compound; space group; case; measured; method; remark; result
Tl2MnFCl3; Immm; -; -; DFT-PBEsol; not the ground state; "directionally averaged hole effective mass (harmonic mean) 0.800 m_e; GH 7.79 GPa; Hill-averaged Young's modulus 21.70 GPa; largest on-site spin moment 4.188 Bohr magnetons; Poisson's ratio (Voigt–Reuss–Hill average) 0.393; longitudinal acoustic velocity (polycrystalline average) 2.752 km s⁻¹"
BiF3; P63/mmc; at 10 GPa; -; BEEF-vdW; -; median ħω of optical transitions 8.168 eV
barium hafnium vanadium oxide (BaHfV₂O₈); P-3m1, #164; -; -; CHGNet 0.3.0 (machine-learned potential); -; wavenumber of the lowest-lying optical phonon at the Brillouin zone centre (negative if imaginary) 30.70 1/cm
hafnium vanadium oxide (HfV₃O₆); R-3, #148; (0001) biaxial strain, ε = -2.4%; -; PET-MAD-S 1.6 (machine-learned potential); -; "energy relative to the unstrained structure 11.71 meV per atom; half-trace of the in-plane stress tensor (compression negative) -6.413 GPa"
In₅N₄P; R3m, #160; +1% [11-20] uniaxial strain; -; DFT-r2SCAN; -; V/N 17.4 A^3/atom
Sr2GaP2O8F2; P21/c; +1.5% biaxial strain in the (001) plane; -; DFT-PBEsol; -; "energy relative to the unstrained structure 2.474 meV per atom; half-trace of the in-plane stress tensor (compression negative) 2.011 GPa"
intermetallic Ba₂MgBi₂; Cmc2₁, #36; -; -; DFT-r2SCAN; -; V/N 40.5 A^3/atom
potassium strontium cadmium telluride (K₂SrCd₂Te₄); C2/m, #12; -; -; DFT-PBEsol; -; V/N 35.0 A^3/atom
IrAg; Pm-3m; -; -; DFT-PBEsol; doubtful: the cell is unstable against strain in DFT; "elastic stiffness coefficient c11 183.1 GPa; elastic stiffness coefficient c12 246.4 GPa; elastic stiffness coefficient c44 141.4 GPa"
C₃H₅N₉; P-1, #2; (001) biaxial strain, ε = +1.5%; unstrained C3H5N9 (P-1): volume = 9.92 Å³/atom (150 K, diffraction); r2SCAN+D3(BJ)-ATM; -; V/N 9.8 A^3/atom
hafnium platinum selenide (Hf₃PtSe₈); P1, #1; (001) biaxial strain, ε = -1%; -; SevenNet-l3i5+D3(BJ) (machine-learned potential); -; "energy relative to the unstrained structure 1.173 meV per atom; half-trace of the in-plane stress tensor (compression negative) -0.850 GPa"
lanthanum zirconium nitride (LaZrN₂); P4/mmm, #123; -; -; PET-OMat-S (machine-learned potential); -; bulk modulus K 167 GPa
calcium potassium selenide (CaK₂Se₂); P-3m1, #164; (10-10) biaxial strain, ε = -0.8%; -; DFT-HSE06; -; electron effective mass m* 0.27 m_e
ordered In₀.₇₅Ga₀.₂₅Se; P3m1, #156; -; -; r2SCAN+D3(BJ); -; calculated band-gap energy 0.78 eV
BGa₃Al₃Sb₇; R3m, #160; -; -; DFT-r2SCAN; -; E_form -0.07 eV per atom
C6N4; P21/c; +1.6% biaxial strain in the (010) plane, other dimensions held; -; rev-vdW-DF2; doubtful; directionally averaged hole effective mass (harmonic mean) 2.195 m_e
copper cadmium gallium telluride (CuCd₂GaTe₄); Pmn2₁, #31; -; -; DFT-r2SCAN; -; V/N 31.2 A^3/atom
tin rhenium sulfide (SnReS₄); C2/m, #12; lattice fixed to that of SnReSe₄; -; r2SCAN+rVV10; -; "average distance from each atom to its closest neighbor 2.483 Å; average distance from the S site to its 3 nearest neighbors 2.548 Å"
palladium(II) sulfide (PdS); P6₃/mmc, #194; (0001) biaxial strain, ε = -1%; -; DFT (LDA); -; "D(E) averaged from about 0.2 eV below to about 0.2 eV above EF 0.479 states/eV per atom; energy relative to the unstrained structure 1.850 meV per atom; half-trace of the in-plane stress tensor (compression negative) -1.692 GPa"
intermetallic Ag₄CuNiSn₂; Pm, #6; +1% [100] uniaxial strain, lateral dimensions fixed; -; PET-OMat-S (machine-learned potential); -; "energy relative to the unstrained structure 0.472 meV per atom; σ (uniaxial, tension positive) 0.822 GPa"
NpSO₅; -; freestanding sheet; -; DFT-PBEsol; -; "average distance from each atom to its closest neighbor 1.637 Å; height difference Δz between the highest and lowest atoms 3.257 Å; unit-cell parameter a 4.272 Å; b lattice parameter 9.364 Å; average distance from the S site to its 3 nearest neighbors 1.553 Å"
intermetallic MoAl₂; P6₄22, #181; -; -; rev-vdW-DF2; -; D(E) averaged from about 0.2 eV below to about 0.2 eV above EF 0.775 states/eV per atom
Ni2InSn3; P42/mcm; -; -; PET-OMat-S (machine-learned potential); -; "transverse wave speed cT in a polycrystalline solid 1.820 km s⁻¹; Debye temperature from elastic constants 222.8 K"
Sr3Sc2O7; I4/mmm; +0.75% biaxial strain in the (001) plane; -; DFT-PBEsol; -; calculated band-gap energy 0.00 eV